First-principles data

Calculations on SnSi4C5 (#44) (biaxially strained by -3% in the (001) plane) with PBE yield an atomic volume of 11 A^3/atom. Calculations on SrLa2Sn3O9 (#164) with PBEsol yield an atomic volume of 14 A^3/atom. With PBE, we obtain for Cd2HgS2Se (#156) (at a pressure of 2 GPa) an atomic volume of 27 A^3/atom. Measurements on unstrained TiFeO3 (R-3) find a volume of 10.53 Å³/atom (diffraction). With LDA, we obtain for ilmenite TiFeO3 (R-3) (-1.2% biaxial strain in the (0001) plane) an atomic volume of 10 A^3/atom. When unstrained HfN (Fm-3m) is measured, the volume is 11.53 Å³/atom (diffraction). With revPBE, we obtain for HfN (P63/mmc) (+1.2% uniaxial strain along [0001]) an atomic volume of 12 A^3/atom. With PET-OMAD-S (machine-learned potential), we obtain for Ti2NbCN2 (P3m1) an atomic volume of 10 A^3/atom. Calculations on Zr6IrNi6Al16 (Fm-3m) with PBE yield an atomic volume of 15 A^3/atom. With MACE-MPA-0+D3(BJ) (machine-learned potential), we obtain for MgZnO2 (#156) an atomic volume of 12 A^3/atom. With GFN1-xTB (tight binding), we obtain for PbSi7 (#121) an atomic volume of 24 A^3/atom. Experiment gives unstrained SiC (R3m) a volume of 10.36 Å³/atom (diffraction). Calculations on SiC (#187) (-2% [1-100] uniaxial strain) with rev-vdW-DF2 yield an atomic volume of 14 A^3/atom. With PBE+D3(BJ), we obtain for Ga2TeSe (P-3m1) (+0.75% uniaxial strain along [1-100]) an atomic volume of 27 A^3/atom. With PBEsol, we obtain for RbN3 (P4/mmm) an atomic volume of 19 A^3/atom. With PBEsol, we obtain for SnHfSiO6 (#3) an atomic volume of 20 A^3/atom. Calculations on RuIrO4 (#113) with PBEsol yield an atomic volume of 10 A^3/atom. With SevenNet-l3i5 (machine-learned potential), we obtain for KLaTi2O6 (#25) an atomic volume of 12 A^3/atom. Calculations on InGa3Se2S2 (#156) (at a pressure of 1 GPa) with PBE+D3(BJ) yield an atomic volume of 24 A^3/atom. With PBE, we obtain for Fe4AsP (#99) an atomic volume of 12 A^3/atom. Calculations on GaAlO3 (#160) (biaxially strained by -0.8% in the (11-20) plane) with PBEsol yield an atomic volume of 10 A^3/atom. Calculations on Pd2Ni2SeSTe2 (P3m1) with PET-OMat-S (machine-learned potential) yield an atomic volume of 18 A^3/atom. With r2SCAN, we obtain for TaCrSiC (#164) (at a pressure of 15 GPa) an atomic volume of 11 A^3/atom. Calculations on SnSi4Ge5 (#119) with PBE yield an atomic volume of 23 A^3/atom. Calculations on W2Mo2S7Se (#8) (+1% [001] uniaxial strain) with MACE-MPA-0+D3(BJ) (machine-learned potential) yield an atomic volume of 18 A^3/atom. Calculations on In3As2Sb (#1) (biaxially strained by +2.25% in the (010) plane) with PBEsol (remark: doubtful: it relaxed to a cell whose proportions differ from the given one's by over 8%) yield an atomic volume of 31 A^3/atom. Measurements on Pd3Sn (Pm-3m) find a volume of 15.61 Å³/atom (diffraction). With PBE, we obtain for Cu3Au-type Pd3Sn an atomic volume of 16 A^3/atom.